compound	symmetry	system	method	remark	result	expt.
tetragonal ZrHfSr2O6	P4/mmm	-	MACE-MPA-0 (machine-learned potential)	-	E_f -3.44 eV/atom	-
cubic KCdF3	Pm-3m	at 6 GPa	LDA	-	cell volume per atom 14.9 Å3/atom	KCdF3 (Pnma) at ambient pressure: volume = 16.13 Å³/atom (diffraction)
monoclinic Nb3WSi4	Pm	-	PET-MAD-S 1.6 (machine-learned potential)	doubtful: it relaxed to a cell whose proportions differ from the given one's by over 8%	bulk modulus B 199 GPa	-
Y6InC2Pb	P4/mmm	-	PET-OMAD-S (machine-learned potential)	-	G_Hill 66.16 GPa; Young's modulus (Voigt–Reuss–Hill average) 154.8 GPa; elastic tensor component C11 177.2 GPa; elastic tensor component C12 28.52 GPa; elastic tensor component C13 28.63 GPa; elastic tensor component C33 176.6 GPa	-
orthorhombic SnGeO4	Cmmm	+3% strain along the [001] axis, no transverse cell relaxation	rigid-ion Morse (force field)	-	lowest Γ-point phonon frequency excluding acoustic modes (imaginary reported as negative) 113.3 cm-1	-
AlSc4N5	I4/m	-	PET-OMat-S (machine-learned potential)	-	G_Hill 146.3 GPa; Young's modulus (Voigt–Reuss–Hill average) 353.2 GPa; elastic tensor component C11 383.2 GPa; elastic tensor component C12 111.6 GPa; elastic tensor component C13 113.4 GPa; elastic tensor component C33 364.3 GPa	-
tetragonal TmNaO2	I41/amd	-	GGA-PBE	-	unit-cell edge length a 4.585 Å; lattice parameter c 10.29 Å; mass density 6.873 g/cm3; ⟨dNN⟩ 2.291 Å; smallest first-neighbour distance of thulium 2.285 Å; maximum distance from Tm to its first-shell neighbors 2.311 Å	-
trigonal EuSiN2	P3m1	-	GGA-PBEsol	-	average Fermi velocity 1.395 10⁵ m/s; maximum local spin moment 6.521 Bohr magnetons	-
BaNbS3	P63/mmc	-	GGA-PBEsol	-	E_f -1.57 eV/atom	-
trigonal W4S7Se	P3m1	ε_biax = +1.6% in the (0001) plane	PBE+D3(BJ)	-	calculated minimum direct energy gap 1.143 eV	-
FeCoC2O6	R-3	-2.4% biaxial strain in the (0001) plane	LDA	-	density of states within about 0.2 eV of the Fermi energy 0.836 states/eV per atom; spin polarization ratio near the Fermi energy -94.29 %; maximum local spin moment 3.613 Bohr magnetons; E_strain 9.507 meV per atom; half-trace of the in-plane stress tensor (compression negative) -7.138 GPa	-
tetragonal ZrHf2Sr3O9	P4/mmm	ε_biax = -1.5% in the (001) plane	GGA-PBEsol	-	cell volume per atom 13.5 Å3/atom	-
tetragonal RbKSeBr6	P4/nmm	-	r2SCAN+D3(BJ)	doubtful: it includes the strain energy of another functional's geometry	E_f -1.22 eV/atom	-
monoclinic Ni2PdPtSi4	Pm	+2.4% (100) biaxial strain, out-of-plane dimension fixed	GGA-PBEsol	-	density of states within about 0.4 eV of the Fermi energy 0.304 states/eV per atom; E_strain 18.43 meV per atom; half-trace of the in-plane stress tensor (compression negative) 8.674 GPa	-
wurtzite SiGe	P63mc	+2.4% strain along the [11-20] axis, no transverse cell relaxation	HSE	-	calculated minimum direct energy gap 0.763 eV	-
monoclinic W2NbTaC4	P2/m	-	r²SCAN	-	E_f -0.24 eV/atom	-
WRuIrPt	Pmm2	-	PW91	-	density of states within about 0.2 eV of the Fermi energy 0.863 states/eV per atom; average Fermi velocity 3.341 10⁵ m/s	-
rhombohedral RhRu	R-3m	-	GGA-PBEsol	-	E_f 0.05 eV/atom	-
PbCl2	-	isolated sheet, under an in-plane biaxial strain of +1.5%	GGA-PBE	without LO-TO splitting	highest-frequency Γ mode without LO–TO splitting 169 cm-1	-
trigonal InAlYN3	P3m1	-	GGA-PBEsol	-	calculated minimum direct energy gap 1.907 eV	-
monoclinic W4S3Te5	Pm	-	r2SCAN+D3(BJ)	-	cell volume per atom 23.9 Å3/atom	-
tetragonal ZnPbO2	P4mm	-	LDA	-	electron effective mass m* 0.64 mₑ	-
orthorhombic TiZrHf2O8	C222	ε_biax = +1.5% in the (001) plane	GGA-PBEsol	-	cell volume per atom 13.4 Å3/atom	-
SnSi5C6	P3m1	+4.5% uniaxial strain along [0001]	GGA-PBEsol	-	unit-cell edge length a 3.147 Å; lattice parameter c 16.28 Å; mass density 3.940 g/cm3; ⟨dNN⟩ 1.937 Å; smallest first-neighbour distance of silicon 1.895 Å; maximum distance from Si to its first-shell neighbors 1.957 Å	-
tetragonal InHF2	P4/mmm	ε_biax = -1.6% in the (001) plane	GGA-PBEsol	-	unit-cell edge length a 4.134 Å; lattice parameter c 3.691 Å; mass density 4.049 g/cm3; ⟨dNN⟩ 1.956 Å; smallest first-neighbour distance of fluorine 2.067 Å; maximum distance from F to its first-shell neighbors 2.067 Å	-
tetragonal Pt2FeMn	I-4m2	-	RPBE	not the ground state; doubtful: it includes the strain energy of another functional's geometry	E_f -0.24 eV/atom	-
KNbO3	Amm2	-	HSE	-	calculated minimum direct energy gap 4.158 eV	-
tetragonal Ga2Ni2N	P4/mmm	-	r²SCAN	-	density of states within about 0.2 eV of the Fermi energy 0.485 states/eV per atom	-
rhombohedral LiNaClBr	R3m	-	HSE06@PBE	-	calculated minimum direct energy gap 5.583 eV	-
hexagonal Ga2SeS	P63mc	+2% axial strain in the [1-100] direction	PBE+D3(BJ)	doubtful	ε(0) 9.7	-
Hf3ZrS6Se2	Pm	+3% biaxial strain in the (001) plane	PBE+D3(BJ)	-	cell volume per atom 23.4 Å3/atom	-
rhombohedral SnSiC2	R3m	same cell size and shape as PbSiC2	PET-OMat-S (machine-learned potential)	without LO-TO splitting	highest-frequency Γ mode without LO–TO splitting 699 cm-1	-